{"formula": "Zn3Pd4Ti2", "sg": "No. 12", "xc": "r2SCAN", "cell volume per atom [Å³ per atom]": 14.5}
{"formula": "YGdRb2O4", "sg": "No. 164", "xc": "r2SCAN", "cell volume per atom [Å³ per atom]": 17.4}
{"formula": "Pt3Pd3Mo", "sg": "No. 176", "xc": "r2SCAN", "cell volume per atom [Å³ per atom]": 15.1}
{"formula": "Pd8Cr2Mg", "sg": "No. 12", "xc": "r2SCAN", "cell volume per atom [Å³ per atom]": 14.9}
{"formula": "Pd4Rh", "sg": "No. 166", "xc": "r2SCAN", "cell volume per atom [Å³ per atom]": 14.8}
{"formula": "Ti2GeSi3", "sg": "No. 59", "xc": "r2SCAN", "cell volume per atom [Å³ per atom]": 14.7}
{"formula": "Al4Ca3Si2", "sg": "No. 12", "xc": "r2SCAN", "cell volume per atom [Å³ per atom]": 23.3}
{"formula": "Co13Fe2", "sg": "No. 2", "xc": "r2SCAN", "cell volume per atom [Å³ per atom]": 10.9}
{"formula": "CuAgO2", "sg": "No. 47", "xc": "r2SCAN", "cell volume per atom [Å³ per atom]": 12.8, "lab value": "CuAgO2 (R-3m): volume = 12.39 Å³/atom (diffraction)"}
{"formula": "Zn5Ag2Pd", "sg": "No. 139", "xc": "r2SCAN", "cell volume per atom [Å³ per atom]": 14.7}
{"formula": "Zn2CuPt2CoTi2", "sg": "No. 115", "xc": "r2SCAN", "cell volume per atom [Å³ per atom]": 13.9}
{"formula": "GaAu2Cu3", "sg": "No. 65", "xc": "r2SCAN", "cell volume per atom [Å³ per atom]": 14.1}
{"formula": "InNaGeS3", "sg": "No. 11", "xc": "r²SCAN+rVV10", "cell volume per atom [Å³ per atom]": 22.1}
{"formula": "In3RuY6", "sg": "No. 11", "xc": "r2SCAN", "cell volume per atom [Å³ per atom]": 26.4}
{"formula": "NiLa4Sb", "sg": "No. 11", "xc": "r2SCAN", "cell volume per atom [Å³ per atom]": 32.1}
{"formula": "IrCdKCl6", "sg": "No. 149", "xc": "r²SCAN+rVV10", "cell volume per atom [Å³ per atom]": 27.0}
{"formula": "InAgRhY", "sg": "No. 216", "xc": "r2SCAN", "cell volume per atom [Å³ per atom]": 19.5}
{"formula": "InSCl", "sg": "No. 14", "xc": "r²SCAN+rVV10", "cell volume per atom [Å³ per atom]": 24.5}
{"formula": "Pd3LaGe", "sg": "No. 63", "xc": "r2SCAN", "cell volume per atom [Å³ per atom]": 19.3}
{"formula": "ZrNb2Mn9", "sg": "R-3m", "xc": "r2SCAN", "cell volume per atom [Å³ per atom]": 14.9}
{"formula": "Ba7RhAu3", "sg": "Cm", "xc": "r2SCAN", "cell volume per atom [Å³ per atom]": 40.3}
{"formula": "Au4AgCu7", "sg": "No. 12", "xc": "r2SCAN", "cell volume per atom [Å³ per atom]": 14.5}
{"formula": "ZrRb2F6", "sg": "No. 63", "xc": "r2SCAN", "cell volume per atom [Å³ per atom]": 15.8, "lab value": "ZrRb2F6 (P-3m1): volume = 17.60 Å³/atom (diffraction)"}
{"formula": "Sc5S2", "sg": "No. 15", "xc": "r2SCAN", "cell volume per atom [Å³ per atom]": 20.3}
{"formula": "KBa2WO6", "sg": "P21/c", "xc": "r2SCAN", "cell volume per atom [Å³ per atom]": 16.8}
{"formula": "AcNaCs2I6", "sg": "No. 225", "xc": "r²SCAN+rVV10", "cell volume per atom [Å³ per atom]": 49.2}
{"formula": "InRhRuZr", "sg": "No. 216", "xc": "r2SCAN", "cell volume per atom [Å³ per atom]": 16.8}
{"formula": "CuSbF5", "sg": "C2/c", "xc": "r²SCAN+rVV10", "cell volume per atom [Å³ per atom]": 14.1}
{"formula": "V4Ge2N", "sg": "Pbam", "xc": "r2SCAN", "cell volume per atom [Å³ per atom]": 12.7}
{"formula": "ZrInS2", "sg": "No. 166", "xc": "r²SCAN+rVV10", "cell volume per atom [Å³ per atom]": 24.3}
{"formula": "Ga3Pb5F19", "sg": "No. 108", "xc": "r2SCAN", "cell volume per atom [Å³ per atom]": 14.5, "lab value": "volume = 14.15 Å³/atom (298 K, diffraction)"}
{"formula": "MgBr2·H2O", "sg": "No. 62", "xc": "r²SCAN+rVV10", "cell volume per atom [Å³ per atom]": 17.2}